Relaxed structures from a DFT study of As on Dy's site in Dy2O3 (Ia-3)

They can include metastable forms and reference structures, such as a clean host or a free molecule. Learned potentials proposed many of the starting structures, and made any amorphous part.

A periodic cell (AsDy31O48, charge +1, atomic moments summing to 0.9 μB), relaxed in r2SCAN with forces of up to 0.29 eV/Å left:
80
Lattice="0 0 -10.5989 0 10.5989 0 10.5989 0 0" pbc="T T T"
Dy 5.314 0 -10.589
As 0.065 0.066 -10.533
Dy 2.657 3 -10.542
O 6.82 3.925 -9.557
O 9.146 9.251 -9.592
O 3.84 1.389 -9.549
O 1.498 6.742 -9.541
O 9.821 1.315 -9.357
O 1.242 9.82 -9.283
O 1.049 3.842 -9.21
O 6.35 6.814 -9.234
O 4.19 9.122 -9.216
O 6.743 1.058 -9.101
O 3.922 4.255 -9.099
O 9.245 6.379 -9.095
Dy 5.333 2.664 -8.289
Dy 10.593 7.974 -8.327
Dy 8.319 10.56 -7.951
Dy 2.999 0.057 -7.941
Dy 2.31 5.334 -7.935
Dy 7.618 5.317 -7.948
Dy 0.058 2.658 -7.6
Dy 5.289 7.956 -7.61
O 1.389 1.049 -6.757
O 9.245 4.249 -6.809
O 3.926 6.359 -6.782
O 6.683 9.56 -6.809
O 4.254 1.5 -6.676
O 6.358 3.816 -6.673
O 1.042 6.822 -6.674
O 9.577 9.109 -6.676
O 9.122 1.382 -6.411
O 1.499 3.922 -6.344
O 6.791 6.682 -6.35
O 3.791 9.245 -6.35
Dy 5.303 0 -5.287
Dy 10.597 0.01 -5.285
Dy 2.664 2.311 -5.265
Dy 7.956 2.989 -5.31
Dy 0 5.312 -5.296
Dy 5.306 5.307 -5.292
Dy 2.651 7.619 -5.282
Dy 7.95 8.289 -5.303
O 6.814 1.365 -4.25
O 3.816 3.927 -4.24
O 9.1 6.672 -4.249
O 1.503 9.245 -4.221
O 1.059 1.498 -3.857
O 9.56 3.79 -3.916
O 4.249 6.792 -3.917
O 6.35 9.1 -3.927
O 3.926 1.043 -3.777
O 6.682 4.249 -3.808
O 1.365 6.35 -3.785
O 9.227 9.559 -3.816
Dy 5.317 2.652 -2.981
Dy 10.581 7.96 -2.974
Dy 2.989 5.29 -2.642
Dy 8.289 5.296 -2.649
Dy 2.272 10.593 -2.626
Dy 7.624 10.581 -2.639
Dy 10.56 2.648 -2.28
Dy 5.296 7.951 -2.31
O 9.251 1.007 -1.451
O 1.382 4.189 -1.478
O 6.671 6.35 -1.5
O 3.922 9.578 -1.49
O 6.378 1.505 -1.354
O 4.248 3.79 -1.353
O 9.558 6.783 -1.372
O 1.009 9.145 -1.35
O 9.109 3.923 -1.021
O 3.791 6.684 -1.038
O 6.782 9.227 -1.04
O 1.315 1.242 -0.778
Dy 7.973 2.273 -0.006
Dy 0.009 5.315 -0.001
Dy 5.311 5.303 0
Dy 7.959 7.625 -0.019
Dy 2.648 8.319 -0.038

A periodic cell (AsDy31O48), relaxed in r2SCAN with forces of up to 0.30 eV/Å left:
80
Lattice="0 0 -10.5989 0 10.5989 0 10.5989 0 0" pbc="T T T"
Dy 7.947 7.613 -10.584
Dy 5.339 10.595 -10.579
As 0.085 0.085 -10.514
Dy 2.65 2.994 -10.547
O 6.812 3.922 -9.562
O 3.836 1.385 -9.546
O 1.494 6.753 -9.521
O 9.822 1.31 -9.371
O 8.931 9.103 -9.346
O 1.228 9.823 -9.288
O 1.052 3.838 -9.215
O 6.325 6.782 -9.224
O 4.217 9.136 -9.194
O 6.753 1.081 -9.104
O 3.918 4.251 -9.102
O 9.254 6.322 -9.087
Dy 5.331 2.662 -8.292
Dy 10.549 7.989 -8.31
Dy 7.613 5.302 -7.953
Dy 2.995 0.052 -7.946
Dy 2.306 5.333 -7.938
Dy 8.29 10.566 -7.921
Dy 0.053 2.651 -7.604
Dy 5.301 7.957 -7.604
O 1.386 1.051 -6.759
O 9.237 4.238 -6.813
O 3.932 6.352 -6.786
O 6.67 9.562 -6.781
O 4.251 1.497 -6.679
O 6.351 3.812 -6.666
O 1.038 6.815 -6.678
O 9.594 9.12 -6.614
O 9.136 1.404 -6.382
O 3.789 9.237 -6.358
O 1.496 3.919 -6.349
O 6.8 6.68 -6.347
Dy 10.594 0.021 -5.26
Dy 2.662 2.308 -5.266
Dy 7.957 2.996 -5.299
Dy 5.311 5.312 -5.287
Dy 10.592 5.314 -5.314
Dy 2.646 7.614 -5.296
Dy 7.956 8.295 -5.284
Dy 5.286 10.592 -5.284
O 6.784 1.375 -4.274
O 9.097 6.665 -4.263
O 1.51 9.254 -4.277
O 3.813 3.934 -4.247
O 9.562 3.819 -3.928
O 4.251 6.803 -3.917
O 6.339 9.096 -3.934
O 3.923 1.039 -3.783
O 1.08 1.497 -3.846
O 6.681 4.253 -3.799
O 1.375 6.324 -3.816
O 9.231 9.557 -3.787
Dy 5.303 2.647 -2.985
Dy 0.015 7.949 -2.986
Dy 7.614 0.015 -2.65
Dy 2.995 5.301 -2.642
Dy 8.295 5.317 -2.644
Dy 2.29 10.551 -2.611
Dy 10.566 2.679 -2.308
Dy 5.316 7.957 -2.304
O 9.105 1.253 -1.662
O 1.404 4.218 -1.465
O 6.664 6.336 -1.504
O 1.256 8.935 -1.496
O 3.987 9.596 -1.479
O 4.239 3.786 -1.361
O 9.556 6.814 -1.368
O 6.323 1.513 -1.345
O 9.119 3.986 -1.005
O 3.82 6.672 -1.035
O 6.812 9.231 -1.042
O 1.31 1.228 -0.776
Dy 7.988 2.29 -0.048
Dy 0.02 5.339 -0.005
Dy 5.313 5.286 -0.007
Dy 2.68 8.292 -0.032

A periodic cell (AsDy63O96, charge +1, atomic moments summing to 0.9 μB), relaxed in r2SCAN with forces of up to 0.16 eV/Å left:
160
Lattice="-10.5989 -10.5989 0 -10.5989 0 -10.5989 0 -10.5989 -10.5989" pbc="T T T"
As -21.132 -21.131 -21.131
O -12.064 -11.958 -20.186
O -14.848 -14.398 -19.831
O -17.285 -16.949 -19.705
Dy -12.885 -10.644 -18.555
Dy -13.585 -15.892 -18.546
Dy -15.895 -13.249 -18.205
Dy -10.548 -7.951 -18.205
O -17.27 -14.852 -17.391
O -14.511 -11.642 -17.402
O -9.218 -9.559 -17.377
O -16.95 -19.705 -17.284
O -14.853 -17.391 -17.269
O -11.634 -12.101 -17.279
O -12.085 -9.222 -17.021
O -19.705 -17.284 -16.95
O -14.4 -14.525 -16.945
Dy -13.25 -18.204 -15.895
Dy -15.892 -15.891 -15.892
Dy -10.597 -15.89 -15.897
Dy -18.546 -13.584 -15.893
Dy -13.245 -12.912 -15.894
Dy -15.897 -10.597 -15.89
Dy -10.598 -10.598 -15.89
Dy -7.943 -8.294 -15.882
O -17.391 -17.269 -14.852
O -9.108 -11.966 -14.85
O -14.39 -9.229 -14.856
O -14.398 -19.83 -14.847
O -12.097 -14.528 -14.847
O -11.643 -17.402 -14.511
O -16.945 -14.399 -14.526
O -14.847 -12.097 -14.528
O -9.556 -9.101 -14.522
O -11.642 -6.802 -14.532
O -14.526 -16.945 -14.4
O -9.23 -14.856 -14.389
O -19.831 -14.847 -14.398
O -11.97 -11.638 -14.407
O -6.667 -9.551 -14.401
Dy -15.893 -18.546 -13.585
Dy -10.599 -13.244 -13.586
Dy -12.908 -5.308 -13.251
Dy -18.205 -15.894 -13.249
Dy -12.912 -15.894 -13.245
Dy -13.586 -10.599 -13.244
Dy -8.289 -10.595 -13.241
Dy -2.981 -10.619 -13.244
Dy -10.644 -18.555 -12.885
Dy -5.309 -13.251 -12.908
Dy -15.894 -13.244 -12.912
Dy -10.594 -7.944 -12.899
O -11.958 -20.186 -12.061
O -9.223 -17.021 -12.085
O -14.529 -14.847 -12.097
O -17.279 -11.633 -12.101
O -6.665 -11.633 -12.085
O -11.967 -9.55 -12.091
O -9.221 -6.334 -12.083
O -11.639 -14.407 -11.969
O -20.185 -12.064 -11.96
O -9.55 -12.091 -11.967
O -14.85 -9.108 -11.966
O -4.224 -9.09 -11.962
O -6.342 -6.79 -11.967
O -11.646 -3.812 -11.974
O -12.101 -17.279 -11.634
O -17.402 -14.51 -11.642
O -6.803 -14.532 -11.642
O -14.408 -11.969 -11.639
O -3.813 -11.973 -11.646
O -9.096 -9.219 -11.638
O -12.085 -6.665 -11.634
Dy -15.891 -15.896 -10.597
Dy -10.598 -15.89 -10.598
Dy -13.245 -13.585 -10.599
Dy -18.555 -12.885 -10.644
Dy -7.944 -12.899 -10.594
Dy -15.891 -10.598 -10.598
Dy -10.593 -10.592 -10.592
Dy -5.291 -10.6 -10.594
Dy -13.242 -8.289 -10.595
Dy -2.631 -8.329 -10.613
Dy -7.941 -7.602 -10.59
Dy -10.594 -5.291 -10.6
Dy -13.244 -2.98 -10.619
Dy -7.951 -18.205 -10.548
O -9.102 -14.522 -9.556
O -17.377 -9.217 -9.559
O -14.401 -6.666 -9.552
O -3.783 -6.678 -9.564
O -12.091 -11.967 -9.55
O -6.77 -9.22 -9.546
O -9.106 -3.858 -9.539
O -0.772 -9.298 -9.368
O -9.369 -0.772 -9.298
O -9.56 -17.376 -9.217
O -14.856 -14.389 -9.23
O -17.021 -12.085 -9.222
O -6.334 -12.083 -9.221
O -11.638 -9.095 -9.219
O -9.546 -6.769 -9.22
O -11.966 -14.85 -9.108
O -9.22 -11.638 -9.095
O -14.523 -9.556 -9.101
O -3.858 -9.539 -9.106
O -6.661 -6.335 -9.094
O -11.962 -4.224 -9.09
Dy -10.595 -13.241 -8.289
Dy -15.882 -7.943 -8.294
Dy -5.281 -7.942 -8.289
Dy -10.613 -2.631 -8.329
Dy -18.206 -10.548 -7.951
Dy -2.988 -5.295 -7.952
Dy -8.294 -15.882 -7.943
Dy -12.9 -10.594 -7.944
Dy -7.603 -10.589 -7.941
Dy -8.29 -5.28 -7.942
Dy -10.59 -7.941 -7.602
Dy -5.317 -2.644 -7.613
O -14.532 -11.642 -6.802
O -9.22 -9.546 -6.77
O -1.358 -6.355 -6.817
O -11.967 -6.341 -6.79
O -6.674 -4.244 -6.787
O -9.552 -14.4 -6.667
O -11.634 -12.085 -6.665
O -6.335 -9.094 -6.661
O -4.245 -6.787 -6.674
O -9.564 -3.782 -6.678
O -3.812 -3.92 -6.353
O -6.817 -1.358 -6.356
O -6.79 -11.967 -6.342
O -12.084 -9.22 -6.334
O -9.095 -6.661 -6.335
Dy -13.252 -12.907 -5.309
Dy -10.6 -10.594 -5.291
Dy -7.942 -8.289 -5.28
Dy -2.644 -7.613 -5.316
Dy -5.298 -5.298 -5.298
Dy -0.006 -5.296 -5.299
Dy -7.953 -2.987 -5.295
Dy -5.299 -0.005 -5.296
O -1.502 -3.928 -4.256
O -9.09 -11.962 -4.225
O -6.788 -6.674 -4.244
O -9.54 -9.106 -3.858
O -6.353 -3.811 -3.921
O -4.256 -1.501 -3.929
O -11.974 -11.645 -3.812
O -6.678 -9.563 -3.782
O -3.921 -6.352 -3.811
Dy -10.619 -13.244 -2.981
Dy -5.295 -7.953 -2.987
Dy -8.33 -10.613 -2.631
Dy -7.614 -5.316 -2.644
O -3.929 -4.256 -1.502
O -6.356 -6.817 -1.358
O -9.299 -9.369 -0.772
Dy -5.297 -5.298 -0.006

A periodic cell (AsDy31O48, charge +1, net moment 1 μB), relaxed in HSE06 with forces of up to 0.19 eV/Å left:
80
Lattice="0 0 -10.5989 0 10.5989 0 10.5989 0 0" pbc="T T T"
Dy 5.317 0 -10.586
As 0.069 0.071 -10.529
Dy 2.653 3 -10.541
O 3.84 1.388 -9.555
O 6.83 3.926 -9.56
O 9.162 9.268 -9.609
O 1.504 6.746 -9.543
O 9.854 1.294 -9.376
O 1.223 9.855 -9.305
O 1.044 3.841 -9.211
O 6.35 6.82 -9.239
O 4.181 9.119 -9.22
O 6.746 1.056 -9.094
O 3.923 4.256 -9.094
O 9.248 6.385 -9.091
Dy 5.335 2.664 -8.292
Dy 10.597 7.984 -8.334
Dy 8.325 10.552 -7.956
Dy 2.999 0.059 -7.946
Dy 2.307 5.335 -7.935
Dy 7.618 5.32 -7.949
Dy 0.058 2.654 -7.599
Dy 5.286 7.955 -7.613
O 1.388 1.044 -6.759
O 9.246 4.245 -6.818
O 3.925 6.357 -6.787
O 6.681 9.56 -6.816
O 4.256 1.505 -6.675
O 6.356 3.813 -6.673
O 1.038 6.83 -6.674
O 9.584 9.104 -6.675
O 9.118 1.38 -6.418
O 3.78 9.247 -6.355
O 1.504 3.924 -6.343
O 6.794 6.681 -6.35
Dy 10.598 0.012 -5.282
Dy 2.664 2.308 -5.264
Dy 7.954 2.986 -5.312
Dy 5.306 5.306 -5.293
Dy 10.596 5.312 -5.298
Dy 2.65 7.619 -5.28
Dy 7.951 8.289 -5.304
Dy 5.301 10.596 -5.287
O 6.82 1.36 -4.249
O 3.812 3.926 -4.242
O 9.094 6.671 -4.248
O 1.508 9.248 -4.215
O 1.056 1.504 -3.853
O 9.56 3.783 -3.918
O 4.249 6.794 -3.918
O 6.35 9.095 -3.928
O 3.925 1.039 -3.769
O 6.681 4.25 -3.805
O 1.361 6.35 -3.779
O 9.229 9.561 -3.815
Dy 5.32 2.65 -2.98
Dy 10.581 7.965 -2.97
Dy 2.986 5.287 -2.644
Dy 8.289 5.295 -2.647
Dy 2.265 10.597 -2.615
Dy 7.629 10.581 -2.634
Dy 10.552 2.642 -2.275
Dy 5.294 7.951 -2.31
O 1.379 4.181 -1.481
O 6.67 6.351 -1.504
O 3.924 9.585 -1.495
O 9.268 0.989 -1.435
O 6.385 1.508 -1.351
O 4.244 3.78 -1.353
O 9.561 6.784 -1.371
O 0.991 9.162 -1.333
O 9.104 3.924 -1.015
O 3.782 6.682 -1.039
O 6.784 9.229 -1.038
O 1.293 1.223 -0.744
Dy 7.983 2.265 -0.002
Dy 0.012 5.318 -0.001
Dy 5.311 5.301 -0.003
Dy 7.965 7.629 -0.019
Dy 2.642 8.325 -0.046

A periodic cell (AsDy31O48, charge +1, net moment 1 μB), relaxed in DD-RSH-CAM:
80
Lattice="0 0 -10.5989 0 10.5989 0 10.5989 0 0" pbc="T T T"
Dy 5.319 10.596 -10.591
As 0.11 0.114 -10.487
Dy 2.66 3.001 -10.536
O 3.845 1.389 -9.551
O 6.82 3.926 -9.56
O 1.494 6.753 -9.535
O 9.12 9.234 -9.546
O 9.881 1.275 -9.39
O 1.208 9.882 -9.325
O 1.048 3.845 -9.21
O 6.349 6.815 -9.236
O 4.175 9.129 -9.214
O 6.753 1.064 -9.104
O 3.918 4.252 -9.102
O 9.248 6.376 -9.091
Dy 5.338 2.666 -8.291
Dy 10.579 7.981 -8.329
Dy 7.619 5.313 -7.952
Dy 3 0.063 -7.94
Dy 2.307 5.339 -7.934
Dy 8.311 10.55 -7.949
Dy 0.062 2.66 -7.598
Dy 5.286 7.954 -7.615
O 1.388 1.049 -6.754
O 9.245 4.243 -6.812
O 3.925 6.358 -6.785
O 6.682 9.554 -6.811
O 4.252 1.498 -6.681
O 6.357 3.814 -6.674
O 1.038 6.82 -6.674
O 9.58 9.107 -6.665
O 9.129 1.386 -6.423
O 6.791 6.681 -6.355
O 3.786 9.246 -6.357
O 1.497 3.918 -6.347
Dy 10.596 0.008 -5.28
Dy 2.665 2.307 -5.26
Dy 7.952 2.984 -5.313
Dy 5.306 5.307 -5.293
Dy 10.594 5.313 -5.295
Dy 2.647 7.619 -5.287
Dy 7.952 8.284 -5.298
Dy 5.303 10.595 -5.286
O 6.815 1.363 -4.249
O 3.814 3.925 -4.242
O 9.096 6.668 -4.247
O 1.508 9.248 -4.224
O 9.553 3.787 -3.917
O 4.244 6.792 -3.919
O 6.352 9.097 -3.931
O 3.925 1.038 -3.779
O 1.063 1.494 -3.846
O 6.68 4.244 -3.807
O 1.363 6.349 -3.785
O 9.229 9.558 -3.813
Dy 5.312 2.647 -2.979
Dy 10.586 7.965 -2.967
Dy 2.984 5.286 -2.646
Dy 8.283 5.301 -2.647
Dy 2.27 10.579 -2.618
Dy 7.633 10.585 -2.634
Dy 10.549 2.65 -2.287
Dy 5.301 7.952 -2.316
O 9.233 1.052 -1.476
O 1.385 4.175 -1.47
O 6.668 6.352 -1.502
O 3.935 9.58 -1.492
O 6.376 1.509 -1.351
O 4.242 3.786 -1.353
O 9.557 6.786 -1.37
O 1.055 9.119 -1.368
O 9.106 3.934 -1.019
O 3.787 6.682 -1.045
O 6.785 9.229 -1.041
O 1.274 1.209 -0.717
Dy 7.98 2.27 -0.018
Dy 0.008 5.319 -0.003
Dy 5.313 5.304 -0.005
Dy 7.965 7.633 -0.013
Dy 2.65 8.312 -0.05
